Calculated properties

At the PBE+D3(BJ) level, ZrCl4 [P2/c] shows a volume per atom of 27.6 Å³/atom. When ZrCl4 (P2/c) is measured, the volume is 27.82 Å³/atom (diffraction).

According to PBE, As1 O8 Ta1 Y2 [Cm, No. 8] (under biaxial strain of -3% in the (100) plane) has a volume per atom of 12.1 Å³/atom.

According to PBE+rVV10L, rhombohedral Bi [R-3m] has a volume per atom of 35.6 Å³/atom. In experiments on it, the volume is 34.99 Å³/atom (4 K, diffraction).

According to PBE, the Lu-Cr-Cd compound LuCr₄Cd₈ [I4/mmm, No. 139] has a volume per atom of 20.5 Å³/atom.

According to PBE, ordered ZnS₀.₂₅Se₀.₅Te₀.₂₅ [I4̄, No. 82] (uniaxial strain ∥ [100]: +1.5%) has a volume per atom of 24.2 Å³/atom.

At the PBE+U level, BaEuSi4 [Pnma] shows a volume per atom of 26.8 Å³/atom.

According to MACE-MPA-0 (machine-learned potential), Ag1 C1 Li1 Se3 [Cc, No. 9] has a volume per atom of 22.6 Å³/atom.

According to PET-OMAD-S (machine-learned potential), O6 S1 W1 [P4mm, No. 99] has a volume per atom of 12.0 Å³/atom.

According to PW91, ordered In₀.₅Ga₀.₅P₀.₅As₀.₅ [Pmm2, No. 25] (under biaxial strain of +1% in the (100) plane) has a volume per atom of 25.4 Å³/atom.

According to MACE-MPA-0+D3(BJ) (machine-learned potential), ordered BaZr₀.₅Ti₀.₅O₃ [Fm3̄m, No. 225] (input structure in space group R3m) has a volume per atom of 14.0 Å³/atom.

At the GFN1-xTB (tight binding) level, ordered GaP₀.₅As₀.₅ [P3m1, No. 156] shows a volume per atom of 23.2 Å³/atom.

According to PBEsol, 211 MAX phase V₂AlC (uniaxial strain ∥ [0001]: +1%) has a volume per atom of 11.8 Å³/atom.

According to r2SCAN+SOC, Pb2Ti2P3Cl3 [P-6m2] has a volume per atom of 21.0 Å³/atom.

At the PET-OMat-S (machine-learned potential) level, Zr₃CoNi₄Si₄ (zirconium cobalt nickel silicide) [Pm, No. 6] shows a volume per atom of 14.1 Å³/atom.

At the rSCAN level, B2 AlRu [Pm-3m] shows a volume per atom of 13.3 Å³/atom. Experimentally, AlRu (Pm-3m) has a volume of 13.39 Å³/atom (diffraction).

According to PET-OMAD-S (machine-learned potential), NaSbO3 [P4/mbm] (at 8 GPa) has a volume per atom of 11.1 Å³/atom. In experiments on NaSbO3 (R-3) at ambient pressure, the volume is 12.92 Å³/atom (diffraction).

According to PBE, In2Ga3P5 [R3m] has a volume per atom of 23.1 Å³/atom.

According to r2SCAN, ordered W₀.₅Mo₀.₅GeSi [P4mm, No. 99] has a volume per atom of 14.2 Å³/atom.

At the PBEsol level, Ge6SiC5 [Cm] (at 4 GPa) shows a volume per atom of 12.8 Å³/atom.

According to PBE, alpha-GaN (under biaxial strain of -1.5% in the (0001) plane) has a volume per atom of 11.6 Å³/atom. In the lab, unstrained GaN (P63mc) shows a volume of 11.52 Å³/atom (diffraction).

At the LDA level, SnGe9 [Imm2] shows a volume per atom of 23.7 Å³/atom.

According to MACE-MPA-0 (machine-learned potential), fcc Cu (1.5 GPa) has a volume per atom of 11.9 Å³/atom. Experimentally, Cu (Fm-3m) at ambient pressure has a volume of 11.81 Å³/atom (diffraction).

According to PET-OMat-S (machine-learned potential), α-Co [P6₃/mmc, No. 194] (20 GPa) has a volume per atom of 9.5 Å³/atom. In experiments on Co (P63/mmc) at ambient pressure, the volume is 11.08 Å³/atom (diffraction).

According to optB88-vdW, TiMo₂NbS₈ (titanium molybdenum niobium sulfide) [P3m1, No. 156] (uniaxial strain ∥ [11̄00]: -2%) has a volume per atom of 18.7 Å³/atom.

According to LAK, GeSiO4 [P-421m] (+0.5% uniaxial strain along [001]) has a volume per atom of 8.6 Å³/atom.

At the rev-vdW-DF2 level, rock-salt VC [Fm3̄m, No. 225] (under biaxial strain of -2% in the (001) plane) shows a volume per atom of 8.6 Å³/atom. When unstrained VC (Fm-3m) is measured, the volume is 9.14 Å³/atom (diffraction).

At the PET-OMat-S (machine-learned potential) level, the Co-Pd compound CoPd [Pmmn, No. 59] (under biaxial strain of -0.75% in the (010) plane) shows a volume per atom of 13.3 Å³/atom.

According to non-SCC DFTB (tight binding), alpha-quartz SiO₂ (uniaxial strain ∥ [0001]: -3.6%) has a volume per atom of 11.9 Å³/atom. In experiments on unstrained SiO2 (P3221), the volume is 12.55 Å³/atom (diffraction).

According to PBEsol, Ca₂ScNbO₆ (calcium scandium niobium oxide) [P4/mmm, No. 123] has a volume per atom of 12.8 Å³/atom.

At the PBEsol level, ordered Cd₀.₅Zn₀.₅O [Cm, No. 8] (Cm chemical order, 61% hetero-pairs) shows a volume per atom of 13.9 Å³/atom.

At the PBE level, the Ni-In compound Ni₂In₃ [P3̄m1, No. 164] (under biaxial strain of +1% in the (0001) plane) shows a volume per atom of 18.5 Å³/atom. When unstrained Ni2In3 (P-3m1) is measured, the volume is 17.65 Å³/atom (diffraction).

According to PBE+U, BaFe₂Mn₂O₈ (barium iron manganese oxide) [R3̄, No. 148] has a volume per atom of 14.3 Å³/atom.